DFT results

Within MACE-MPA-0 (machine-learned potential), Zn6GaAl3O12 [Cm] (-2% [001] uniaxial strain) is found to have a cell volume per atom of 11.0 Å^3/atom.
ordered Mg0.75Zn0.25O [Pm-3m] (10 GPa) was studied in PBE+D4, where its cell volume per atom equals 9.2 Å^3/atom.
PtCu6 [R-3m] was studied in WC, where its cell volume per atom equals 12.1 Å^3/atom.
YSc2N3 [P-3m1] (-1.6% [1-100] uniaxial strain) was studied in PBE, where its cell volume per atom equals 12.5 Å^3/atom.
Within PBEsol, MgSnAs2 [R3m] (-1.5% [11-20] uniaxial strain) is found to have a cell volume per atom of 27.4 Å^3/atom.
Within SevenNet-0+D3(BJ) (machine-learned potential), ScNbAs2 [P-6m2] is found to have a cell volume per atom of 18.6 Å^3/atom.
Within WC, Zr2MoNb2N5 [R3m] is found to have a cell volume per atom of 11.0 Å^3/atom.
SnSi2C3 [P3m1] was studied in PBEsol, where its cell volume per atom equals 12.1 Å^3/atom.
CsCl-type YCu was studied in LDA, where its cell volume per atom equals 19.3 Å^3/atom.
Within r2SCAN, In3PAsSb [P3m1] is found to have a cell volume per atom of 29.7 Å^3/atom.
Within MACE-MPA-0 (machine-learned potential), Ga2BP3 [P3m1] (at 1.5 GPa) is found to have a cell volume per atom of 17.4 Å^3/atom.
Within PBEsol, Ti3MoSi8 [C222] ((001) in-plane biaxial strain of -1%) is found to have a cell volume per atom of 13.4 Å^3/atom.
Sm3InN [Pm-3m] (+0.75% [001] uniaxial strain) was studied in PBE, where its cell volume per atom equals 25.2 Å^3/atom. Experimentally, unstrained Sm3InN (Pm-3m) has a volume of 23.64 Å³/atom (diffraction).
Within PBE, zinc-blende GeC [F-43m] (+1.2% uniaxial strain along [111]) is found to have a cell volume per atom of 12.3 Å^3/atom.
Al3PAs2 [Imm2] was studied in PBE, where its cell volume per atom equals 22.7 Å^3/atom.
Within LDA, Bi3SbSe3Te3 [Cm] ((001) in-plane biaxial strain of +2%) is found to have a cell volume per atom of 30.4 Å^3/atom.
Within PBEsol, Ag3Zn3CdSn [Pmm2] ((100) in-plane biaxial strain of +0.8%) is found to have a cell volume per atom of 17.9 Å^3/atom.
Within PET-MAD-S 1.6+D3(BJ) (machine-learned potential), ordered Sn0.5Si0.5C [P3m1] is found to have a cell volume per atom of 13.0 Å^3/atom.
Pb2TiSnO6 [Pmm2] (-1% biaxial strain in the (001) plane) was studied in SevenNet-0 (machine-learned potential), where its cell volume per atom equals 14.0 Å^3/atom.
Within LDA, Ge3C2 [R3m] is found to have a cell volume per atom of 14.4 Å^3/atom.
Within PBEsol, platinum silicide [P213] is found to have a cell volume per atom of 14.8 Å^3/atom. As measured, PtSi (Pnma) has a volume of 14.95 Å³/atom (diffraction).
Within rSCAN, Y2ScInN4 [P2/m] is found to have a cell volume per atom of 13.3 Å^3/atom.
Ge7C [P3m1] was studied in r2SCAN, where its cell volume per atom equals 20.1 Å^3/atom.
KNiFeAs2 [I-4m2] was studied in PBE, where its cell volume per atom equals 20.0 Å^3/atom.
lithium arsenide [Fm-3m] was studied in PBE+D3, where its cell volume per atom equals 13.5 Å^3/atom. In the lab, Li3As (P63/mmc) shows a volume of 16.27 Å³/atom (diffraction).
MoCrS4 [P-6m2] ((0001) in-plane biaxial strain of +1.2%) was studied in r2SCAN+rVV10, where its cell volume per atom equals 17.5 Å^3/atom.
AlPb2TaO6 [Fm-3m] was studied in SevenNet-0 (machine-learned potential), where its cell volume per atom equals 12.4 Å^3/atom.
zinc-blende mercuric telluride was studied in SCAN, where its cell volume per atom equals 34.2 Å^3/atom. When HgTe (F-43m) is measured, the volume is 33.70 Å³/atom (diffraction).
Ga2PSb [R3m] was studied in PBE, where its cell volume per atom equals 25.3 Å^3/atom.
SnHfSi2O8 [C2] was studied in PBE, where its cell volume per atom equals 20.8 Å^3/atom.
Within PET-OMat-S (machine-learned potential), Ge3S2Se [P-3m1] is found to have a cell volume per atom of 21.0 Å^3/atom.
Within r2SCAN, Cd3Hg3Be5ZnS12 [P31m] ((0001) in-plane biaxial strain of -4.5%) is found to have a cell volume per atom of 18.8 Å^3/atom.